DFT results

formula	symmetry	case	functional	remark	result	observed
tetragonal NaBiS₂ (sodium bismuth disulfide)	I4₁/amd	-	SevenNet-l3i5 (machine-learned potential)	-	enthalpy of formation -0.73 eV/atom	-
rhombohedral MoVTa₂O₆	R3	-	WC	doubtful: it includes the strain energy of another functional's geometry	enthalpy of formation -2.16 eV/atom	-
orthorhombic NaKTe	Pnma	neutral vacancy on the tellurium sublattice, relative to the pure elements, supercell of 24 atoms	vdW-DF-cx	doubtful: it includes the strain energy of another functional's geometry	formation energy E_f 3.75 eV	-
CdCl2	-	sheet	PBEsol+D3	-	ionization energy 8.02 eV	-
monoclinic ordered TaAs₀.₇₅P₀.₂₅	C2	-	PET-OMat-S (machine-learned potential)	-	bulk modulus B_0 181 GPa	-
ordered W₀.₅Mo₀.₅	-	slab cut parallel to the (001) plane, film thickness ~13 Å, {110}-oriented with respect to the parent cubic axes, Ta in place of the outermost Mo	WC	doubtful: the average over energy may be far from the value at the Fermi level itself, and can even change the other way	DOS near E_F (about ±0.2 eV) 0.710 states/eV per atom	-
ZnMnCl₄	-	2D sheet	hybrid DFT (HSE06)	-	maximum site-projected spin moment 4.502 μB	-
monoclinic AuRbI₃	C2/m	-	revTPSS	-	orientationally averaged effective hole mass (harmonic average) 0.429 mₑ	-
trigonal elemental selenium	P3₂21	neutral interstitial selenium, supercell of 27 atoms	PBE+D3(BJ)	-	maximum displacement of a host atom from its unrelaxed position 1.078 Å	-
MnPtSb	F-43m	Sn substituting for Sb, 1 in 8	DFT (PBE)	-	DOS near E_F (about ±0.4 eV) 0.330 states/eV per atom; spin polarization around the Fermi energy 52.66 %; total magnetic moment per cell 31.46 μB; maximum site-projected spin moment 3.858 μB	-
FeSi-type rhodium monogermanide	-	-	DFT-LDA	doubtful	DOS near E_F (about ±0.2 eV) 0.218 states/eV per atom	-
tetragonal PbSnZr₂Ba₄O₁₂	I4/mmm	-	vdW-DF-C09	doubtful: it includes the strain energy of another functional's geometry	E_mix (ref. Ba₂ZrPbO₆ and Ba₂ZrSnO₆, both P4/mmm) -1.401 meV/atom	-
ordered Hf₀.₅Zr₀.₅Se₂	-	neutral antisite hafnium on the zirconium sublattice in a sheet, supercell of 36 atoms	hybrid DFT (HSE06)	-	ionization energy 5.99 eV	-
BiSbTe3	P2/m	-	PET-OMat-S+D3(BJ) (machine-learned potential)	-	V/N 33.0 Å^3/atom	-
tetragonal CaMoO₄ (calcium molybdenum oxide)	I4₁/a	-	DFT (r2SCAN)	-	computed maximum bandgap in the neighbourhood of the Fermi energy 3.764 eV; computed electronic gap between occupied and empty levels 3.764 eV	band gap = 3.79 eV (tetragonal scheelite, powder, UV-vis diffuse reflectance)
zinc-blende Si₀.₅Ge₀.₅	-	(110)-oriented surface, 7.9 Å layer with hydrogen surface passivation	PBE0@PBE	-	computed minimum direct band gap 2.609 eV	-